{"compound": "monoclinic lanthanum tantalate", "space_group": "C2/m, No. 12", "measured": "LaTaO4 (Cmc21): volume = 13.63 Å³/atom (diffraction)", "method": "MACE-MPA-0 (machine-learned potential)", "mean atomic volume [Å³ per atom]": 17.0}
{"compound": "tetragonal MoPdGe", "space_group": "P4/nmm, No. 129", "method": "PET-OMAD-S (machine-learned potential)", "C11 [GPa]": 203.5, "C12 [GPa]": 200.0, "C13 [GPa]": 125.6, "C33 [GPa]": 334.2, "C44 [GPa]": -43.02}
{"compound": "hexagonal Sc2Cr3Co9As7", "space_group": "P-6, No. 174", "method": "PBE", "mean atomic volume [Å³ per atom]": 13.5}
{"compound": "tetragonal PtPd2NiSi4", "space_group": "P4mm, No. 99", "system": "-2.4% biaxial strain in the (001) plane", "method": "PBEsol", "remark": "doubtful: the k-mesh, or the interpolation on it, may be too coarse", "average DOS within approximately ±0.2 eV of the Fermi level [states/eV per atom]": 0.277}
{"compound": "zinc blende germanium carbide", "space_group": "F-43m, No. 216", "method": "GW (G₀W₀@PBEsol)", "calculated band gap [eV]": 2.32}
{"compound": "NbGeSb", "space_group": "P4/nmm", "system": "-1.5% uniaxial strain along [110]", "method": "PBEsol", "lattice parameter along the a axis [Å]": 3.672, "c-axis lattice parameter [Å]": 8.227, "crystallographic density D_x [g/cm^3]": 8.601, "mean nearest-neighbor separation [Å]": 2.710, "minimum first-shell distance around Ge [Å]": 2.576, "longest center-to-vertex distance in the Ge coordination polyhedron [Å]": 2.727}
{"compound": "tetragonal KLaZr2O6", "space_group": "I-42m, No. 121", "system": "at 1.5 GPa", "method": "HSE06", "calculated direct band gap [eV]": 5.493}
{"compound": "monoclinic ordered Ga0.5Al0.5Sb", "space_group": "Cm, No. 8", "method": "HSE06@PBE", "calculated direct band gap [eV]": 1.149}
{"compound": "orthorhombic Pb2Cd3S4Se", "space_group": "Imm2, No. 44", "method": "PET-MAD-S 1.6+D3(BJ) (machine-learned potential)", "mean atomic volume [Å³ per atom]": 29.3}
{"compound": "InCuO", "space_group": "Cmme", "method": "PBEsol", "lattice parameter along the a axis [Å]": 5.946, "cell parameter along the b axis [Å]": 8.506, "c-axis lattice parameter [Å]": 4.037, "crystallographic density D_x [g/cm^3]": 6.322, "mean nearest-neighbor separation [Å]": 1.992}
{"compound": "hexagonal CuAl3", "space_group": "P63/mmc, No. 194", "method": "PBE", "mean atomic volume [Å³ per atom]": 16.0}
{"compound": "Ti3NbSi4", "space_group": "Pmmm", "method": "PET-MAD-S 1.6 (machine-learned potential)", "mean atomic volume [Å³ per atom]": 14.8}
{"compound": "orthorhombic YbSi", "space_group": "Cmcm, No. 63", "system": "+1.6% uniaxial strain along [100]", "method": "r2SCAN", "mean atomic volume [Å³ per atom]": 23.1}
{"compound": "Ga5AlN6", "space_group": "R3", "system": "-1.6% uniaxial strain along [0001]", "method": "GFN1-xTB (tight binding)", "mean atomic volume [Å³ per atom]": 12.7}
{"compound": "tetragonal CaCu2Ge2", "space_group": "I4/mmm, No. 139", "method": "PBEsol", "mean atomic volume [Å³ per atom]": 17.0}
{"compound": "rhombohedral ScInO3", "space_group": "R32, No. 155", "system": "+1% biaxial strain in the (0001) plane", "method": "PBEsol", "m_e* [m₀]": 0.34}
{"compound": "GeSiO4", "space_group": "Cc", "system": "-1.6% biaxial strain in the (001) plane", "method": "PBE", "E(ε) − E(0) [meV atom⁻¹]": 2.070, "average in-plane normal stress (+ tensile, − compressive) [GPa]": -1.123}
{"compound": "AlB2-type calcium disilicide", "method": "rVV10", "average DOS within approximately ±0.2 eV of the Fermi level [states/eV per atom]": 0.542, "mean Fermi velocity ⟨v_F⟩ [10⁵ m/s]": 6.627, "E − E(R-3m) [meV atom⁻¹]": 110.1}
{"compound": "beta-sodium disulfide", "system": "-0.5% biaxial strain in the (0001) plane", "method": "PBEsol", "remark": "doubtful", "static dielectric constant κ": 7.8}
{"compound": "RuFeNiAl", "space_group": "F-43m", "system": "+1.6% uniaxial strain along [111]", "method": "LDA", "average DOS within approximately ±0.2 eV of the Fermi level [states/eV per atom]": 0.947, "mean Fermi velocity ⟨v_F⟩ [10⁵ m/s]": 2.169, "spin polarization P close to the Fermi level [%]": -59.49, "highest spin moment of any atom [Bohr magnetons]": 2.828}
{"compound": "Bi2OTe2", "system": "2D sheet", "method": "HSE06@PBE", "ionization potential (IP) [eV]": 5.44}
{"compound": "rhombohedral CdGePAs", "space_group": "R3m, No. 160", "system": "-3% uniaxial strain along [0001], other dimensions held", "method": "PBEsol", "average DOS within approximately ±0.2 eV of the Fermi level [states/eV per atom]": 0.336, "E(ε) − E(0) [meV atom⁻¹]": 8.195, "applied uniaxial stress (σ > 0 for tension) [GPa]": -3.591}
{"compound": "monoclinic Pt4B3", "space_group": "C2/c, No. 15", "method": "PBE", "remark": "doubtful: it includes the strain energy of another functional's geometry", "formation energy per atom [eV/atom]": -0.02}
{"compound": "wurtzite cadmium sulfide", "space_group": "P63mc, No. 186", "system": "+2% biaxial strain in the (10-10) plane", "method": "PBEsol", "E(ε) − E(0) [meV atom⁻¹]": 4.560, "average in-plane normal stress (+ tensile, − compressive) [GPa]": 1.622}
{"compound": "trigonal CuGaOTe", "space_group": "P3m1, No. 156", "method": "PBE", "wavenumber of the lowest-lying optical phonon at the Brillouin zone centre (negative if imaginary) [cm-1]": -63.99}
{"compound": "In4NPAs2", "space_group": "P-42m", "method": "PBEsol", "formation energy per atom [eV/atom]": -0.04}
{"compound": "hexagonal In2GaAlS6", "space_group": "P-6m2, No. 187", "method": "SevenNet-0 (machine-learned potential)", "mean atomic volume [Å³ per atom]": 21.6}
{"compound": "cubic ThPb", "space_group": "Pm-3m, No. 221", "method": "BLYP", "calculated band gap [eV]": 0.00}
{"compound": "cubic ordered Sn0.5Ge0.5", "space_group": "F-43m, No. 216", "system": "+1% uniaxial strain along [111], other dimensions held", "method": "GFN1-xTB (tight binding)", "E(ε) − E(0) [meV atom⁻¹]": 0.899, "applied uniaxial stress (σ > 0 for tension) [GPa]": 1.004}
{"compound": "cubic nickel", "space_group": "Fm-3m, No. 225", "measured": "volume = 10.94 Å³/atom (293 K, diffraction)", "method": "PBEsol", "mean atomic volume [Å³ per atom]": 10.4}
{"compound": "tetragonal Ba2ZrTiO6", "space_group": "P4/mmm, No. 123", "system": "+2% biaxial strain in the (001) plane, other dimensions held", "method": "PW91", "m_e* [m₀]": 0.68}
{"compound": "rhombohedral In6AlP5As2", "space_group": "R3m, No. 160", "system": "+3% biaxial strain in the (0001) plane", "method": "PBEsol", "remark": "doubtful: the gap is so narrow that the bands may be inverted", "m_e* [m₀]": 0.03}